First-principles data

Calculations on the (11-20) face of TaNbN2 (space group P-6m2) (5.9 Å film) with GGA-PBE yield a mean distance to the nearest neighbour of 2.113 Å, a distance between the film's outermost nuclei of 4.239 Å and a shortest distance between two atoms of 2.045 Å.

Calculations on the (110) surface of zinc-blende GaSb (space group F-43m) (8.6 Å film) with HSE06@PBE yield an ionization potential of 4.77 eV. Experimentally, it has an ionisation energy of 4.76 eV (single crystal, (110) face, photoelectric threshold).

Calculations on the (110) face of rutile WO2 (space group P42/mnm) (7.0 Å film) with GGA-PBEsol yield a calculated band gap of 0.00 eV.

With r2SCAN meta-GGA, we obtain for vanadium incorporated on the Ti sublattice in TiHfCN (space group I-4m2) (1 in 8) a lattice constant a of 4.439 Å, a lattice constant c of 8.910 Å, a mean distance from the doped site to its 6 nearest neighbours of 2.227 Å and a change in volume per atom of -0.475 %.

With GGA-PBEsol, we obtain for the neutral V_N defect (next to 3 In and 3 Sc) in Sc3InN4 (space group R-3m) (32-atom cell) a mean outward shift of the defect site's first shell of neighbours of 0.034 Å and a largest shift of a host atom of 0.085 Å.

With r2SCAN meta-GGA, we obtain for Hf2TiCN2 (space group P3m1) a density of states within about 0.4 eV of the Fermi level of 0.290 states/eV per atom.

Calculations on a sheet of InGaSe2 (space group P3m1) (1 layer) with optB86b-vdW (remark: doubtful) yield an ionization potential of 6.20 eV.

Calculations on the (100) face of Hf4AgCu (space group C2/m) (11.3 Å film) with GGA-PBEsol yield a surface energy of 2.87 J/m2.

With GGA-PBE, we obtain for Sn substituting for Al in AlSb (space group P3m1) (1 in 18) a lattice constant a of 4.431 Å, a lattice constant c of 7.225 Å, a mean distance from the doped site to its 4 nearest neighbours of 2.892 Å and a change in volume per atom of 1.557 %.

With PBE+D3(BJ), we obtain for the As_S defect (next to 2 Mo and 1 W) in NbW2MoS8 (space group Pmm2) (1 in 32) (remark: doubtful) a density of states within about 0.4 eV of the Fermi level of 0.299 states/eV per atom.

Calculations on α-quartz SiO2 (space group P3221) with RPBE yield a volume of 14.0 Å³/atom. In the lab, it shows a volume of 12.62 Å³/atom (diffraction).

With PBE+D3(BJ), we obtain for a sheet of WSSe (space group Pm) (1 layer) a formation energy of -0.64 eV/atom.

Calculations on the (001) face of gamma-TeO2 (17.6 Å film) with WC yield an electron affinity of 4.03 eV.

Calculations on Pb4SnGe (space group P4/mmm) with SevenNet-l3i5 (machine-learned potential) yield a volume of 33.3 Å³/atom.

Calculations on the (100) surface of Ag2GeS3 (space group Cmc21) (11.7 Å film) with GGA-PBEsol yield a surface energy of 0.16 J/m2.

With GGA-PBEsol, we obtain for the (100) face of monoclinic NaNiO2 (5.0 Å film) (remark: doubtful: the cells may differ in a second way, such as a distortion that only some of them made, so their differences needn't come from the stated change) a largest spin moment on one atom of 0.616 μB.

With PBE+D2, we obtain for KCuMoN2 (space group P-4m2) a density of states within about 0.4 eV of the Fermi level of 0.567 states/eV per atom.

Calculations on the (10-10) face of ReRu (space group R-3m) (5.5 Å film) with vdW-DF-C09 (remark: doubtful: it includes the strain energy of another functional's geometry) yield a surface energy of 3.76 J/m2.

Calculations on a (110) film of CoTi (about 8 Å thick, with Zr for the outermost Ti) with GGA-PBEsol yield a work function of 3.55 eV.

Calculations on the neutral Vac_V defect in Pt2Mo-type VNi2 (space group Immm) (27-atom cell) with r2SCAN meta-GGA yield a mean outward shift of the defect site's first shell of neighbours of -0.040 Å and a largest shift of a host atom of 0.201 Å.

With GGA-PBEsol, we obtain for HgZn3S4 (space group P-4m2) (under +1.2% of biaxial strain in the (001) plane (on the ordered crystal's own axes)) a lattice constant a of 3.903 Å and a lattice constant c of 10.91 Å.

Calculations on ThMn2Ge2 (space group I4/mmm) with SevenNet-l3i5 (machine-learned potential) yield an elastic constant C44 of 44.85 GPa and a Poisson's ratio (Hill average) of 0.319.

Calculations on TaNbP2 (space group Pc) with PET-OMat-S (machine-learned potential) yield a formation energy of -0.95 eV/atom.

Calculations on the (001) face of 3C-Ag (6.1 Å film) with vdW-DF yield a density of states within about 0.2 eV of the Fermi level of 0.380 states/eV per atom.